CuIr [P4/mmm, #123], superlattice, 1/1 stacking by DFT (PBE) -> θ_D^el 301.1 K
Bi2SeTe2, sheet, two layers, turned 180°, Te over Se by DFT (PBE) (remark: doubtful) -> ionisation energy 5.77 eV
Cd3ZnS2Se2 [Pm, #6] by DFT (PBE) -> average volume per atom 26.3 Å³/atom
ordered Hg0.5Mg0.5S [P63mc, #186] by DFT (PBEsol) -> calculated density 5.000 g/cm^3, average nearest-neighbor distance 2.477 Å, lattice parameter a 4.092 Å, cell length c 13.24 Å, Mg–neighbour distance averaged over the 4 closest atoms 2.462 Å
HfZrN [Cmmm, #65], superlattice, 1/1 stacking by DFT (PBEsol) -> ΔE_f -1.40 eV/atom
CdHgSSe [R3m, #160] by PET-OMat-S (machine-learned potential) -> average volume per atom 28.4 Å³/atom
WGe2 [I4/mmm, #139] by DFT (LDA) -> theoretical E_gap 0.00 eV
Co2NiIrAl4 [P4/mmm, #123], superlattice, 1/1 stacking by TPSS (remark: doubtful) -> magnetic moment 0.12 Bohr magnetons per atom
ZrTiCl2F2 [P-3m1], 2 + 2 superlattice by SevenNet-l3i5 (machine-learned potential) -> ΔE_f -1.92 eV/atom
AgCuNiIn [P4/mmm, #123], superlattice, 1/1 stacking by MACE-MPA-0 (machine-learned potential) -> Hill shear modulus 28.57 GPa, VRH Young's modulus 78.64 GPa, stiffness matrix element C11 161.8 GPa, stiffness matrix element C12 56.36 GPa, stiffness matrix element C13 103.1 GPa, stiffness matrix element C33 108.1 GPa
Pb4MnFeSe4Te2 [P3m1, #156], superlattice, 1/1 stacking by DFT (PBE) -> magnetic moment 0.73 Bohr magnetons per atom
MnCoNi [I4mm, #107] by DFT (PBEsol) (remark: doubtful) -> theoretical E_gap 0.00 eV
NbS2, sheet, two layers, parallel, S over Nb by PBE+D3(BJ) -> lattice parameter a 3.304 Å, average nearest-neighbor distance 2.468 Å, vertical height h between the lowest and highest atoms 9.074 Å, center-to-center interlayer distance 5.935 Å
Ba2CuO2Br [R-3m] by MS2 (remark: doubtful) -> orientationally averaged effective hole mass (harmonic average) 4.533 m₀
LiSbSe2 [Pmmn, #59] by DFT (PBE) -> average volume per atom 23.8 Å³/atom
GaSe, 2D form by DFT (LDA) -> electron affinity χ 4.20 eV
Ta2ZrNbSi3Ge [Pm, #6], superlattice, 1/1 stacking by DFT (PBEsol) -> Nb–neighbour distance averaged over the 12 closest atoms 2.906 Å, Zr–neighbour distance averaged over the 12 closest atoms 2.932 Å
PtO2, 2D form, 2L, parallel orientation, O eclipsing O by PBE+D3(BJ) -> electron affinity χ 5.39 eV
InTe, 2D form, 2L, θ = 180°, Te-over-hollow registry by PBE+D3(BJ) -> electron affinity χ 4.03 eV
Cd2ZnHgS2Se2 [Pm], 1 + 1 superlattice by PET-OMat-S (machine-learned potential) -> ΔE_f -0.51 eV/atom
MoSeTe, sheet, two layers, turned 180°, Te over Se by vdW-DF (remark: doubtful) -> electron affinity χ 5.40 eV
PtSe2, 2D form by hybrid DFT (HSE06) -> theoretical minimum direct band gap 2.259 eV
Ga3AlP2SbAs [Pm, #6], superlattice, 2/2 stacking by PET-OMat-S (machine-learned potential) -> θ_D^el 341.3 K
HfTiTa2N4 [P2/m] by DFT (r2SCAN) -> Ta–neighbour distance averaged over the 6 closest atoms 2.211 Å
Bi2S3, 2D form, two monolayers in the same orientation, sulfur above bismuth by LDA (VWN) -> theoretical E_gap 0.78 eV
MoS2, 2D form, bilayer, 0° twist, S at the hollow site by DFT (LDA) -> interlayer binding energy of the bilayer 0.285 J m-2
WTe2, 2D form by DFT (r2SCAN) -> ionisation energy 4.81 eV
Ti2TaNbRu4 [P4/mmm, #123], superlattice, 2/2 stacking by DFT (PBEsol) -> DOS within ~0.4 eV of E_F 0.716 states/eV per atom
WMoSe2S2 [P3m1, #156], superlattice, 2/2 stacking by HSE06@PBE -> theoretical E_gap 1.09 eV; vs experiment: WMoSe2S2 (alloy, P63/mmc): optical gap = 1.74 eV (nanostructure, UV-Vis absorbance)
Bi2Te3, sheet by SevenNet-l3i5+D3(BJ) (machine-learned potential) -> ΔE_f -0.16 eV/atom
In2Al2SbAsP2 [Pmm2], 2 + 2 superlattice by PET-OMat-S (machine-learned potential) -> ΔE_f -0.29 eV/atom
InS, 2D form, two monolayers stacked with a 180° twist, sulfur above sulfur by PBEsol+D3 -> ionisation energy 6.33 eV